According to PBE, perovskite YTiO3 (#62) (remark: without LO-TO splitting) has a maximum zone-center phonon frequency (no LO-TO splitting) of 507 1/cm. In experiments on it, the highest zone-centre phonon is 650 cm⁻¹ (single crystal, 80 K, polarized Raman scattering).
According to QSGW with the vertex, RbSc(SeO3)2 (#186) (r2SCAN-optimized structure) has a theoretical smallest direct gap of 8.20 eV. In the lab, RbSc(SeO3)2 (P63mc) shows an optical gap of 4.9 eV (298 K, UV-vis diffuse reflectance).
At the OFR2 level, PbCl2-type ThS2 (#62) shows a formation enthalpy of -2.16 eV atom⁻¹. As measured, it has a formation enthalpy of -626.3 kJ/mol (298 K).
At the PBE level, WOCl4 (#79) (remark: the highest of several in any direction) shows a Γ-point LO phonon wavenumber of 890 1/cm.
According to r2SCAN0, carlinite (Tl2S) has an average volume per atom of 31.0 Å³/atom. In the lab, it shows a volume of 28.71 Å³/atom (diffraction).
According to r2SCAN0, C15 ZrZn2 has a unit-cell edge length a of 7.373 Å. When ZrZn2 (Fd-3m) is measured, a = 7.397 Å (diffraction).
According to revPBE+D3, BaAl4Se7 (#7) has a formation enthalpy of -1.06 eV atom⁻¹.
According to rev-vdW-DF2, cubic CdF2 has a formation enthalpy of -2.27 eV atom⁻¹. In the lab, CdF2 (Fm-3m) shows a formation enthalpy of -700.4 kJ/mol (298 K, fluorine bomb calorimetry).
According to PBE0, hexagonal close-packed Mg has an incompressibility of 38 GPa. Experimentally, it has a bulk modulus of 35.4 GPa (hcp, polycrystal).
According to LAK, under hydrostatic pressure, siderite (FeCO3) has an incompressibility of 116 GPa. As measured, it has a bulk modulus of 123.7 GPa (siderite, adiabatic).
At the revPBE level, Sm-211 (BaSm2CuO5) shows a formation enthalpy of -2.46 eV atom⁻¹.
At the HSE06+D3 level, Tl2Te3 (Cc) shows a theoretical energy band gap of 0.62 eV. When Tl2Te3 (C2/c) is measured, the band gap is 0.68 eV.
According to r2SCAN+D4, rock-salt SnTe (#225) has a unit-cell edge length a of 6.339 Å. Experimentally, SnTe (Fm-3m) has a = 6.317 Å (X-ray diffraction).
According to optB86b-vdW, chernovite (YAsO4) has a formation enthalpy of -2.55 eV atom⁻¹.
According to RPBE, wolframite-type FeWO4 has a Fe spin moment of 3.33 μ_B. As measured, FeWO4 (P2/c) has an ordered moment of 4.75 μB (for Fe, at 30 K, by neutron diffraction, on a powder).
At the G0W0 from r2SCAN, plus r2SCAN's shift by spin-orbit coupling level, tetragonal CsAuCl3 perovskite (geometry: r2SCAN-rVV10) shows a theoretical energy band gap of 1.11 eV.
According to optB88-vdW, beta-MnS (#216) has a Mn spin moment of 3.81 μ_B. When MnS (F-43m) is measured, the ordered moment is 5 μB (β, zinc blende, for Mn).
According to optB86b-vdW, Rb2AgVS4 (#70) has an average volume per atom of 27.4 Å³/atom. As measured, it has a volume of 28.16 Å³/atom (diffraction).
At the r2SCAN+rVV10 level, Ba6Ge25 clathrate shows a formation enthalpy of -0.34 eV atom⁻¹.
According to HSEsol, alpha-Sb2Te3 has a Debye temperature of 183 K. In the lab, it shows a Debye temperature of 162 K.
According to vdW-DF2, CdSb (#61) has a unit-cell edge length a of 7.103 Å, a b-axis length of 8.617 Å and a lattice constant c of 8.967 Å. In experiments on CdSb (Pbca), a = 6.471, b = 8.253, c = 8.526 Å (quoted from Almin, on the paper's own axes).
According to HSEsol, L12 Cu3Au (Pm-3m) has an incompressibility of 156 GPa. As measured, Cu3Au (Pm-3m) has a bulk modulus of 152 GPa.
According to B3LYP, trirutile ZnTa2O6 has a unit-cell edge length a of 4.783 Å and a lattice constant c of 9.266 Å.
At the r2SCAN+D3 level, MnAl2O4 spinel (Fd-3m) (remark: D3 may have made this false) shows an incompressibility of 204 GPa. When MnAl2O4 (Fd-3m) is measured, the bulk modulus is 200 GPa (single crystal, Brillouin scattering).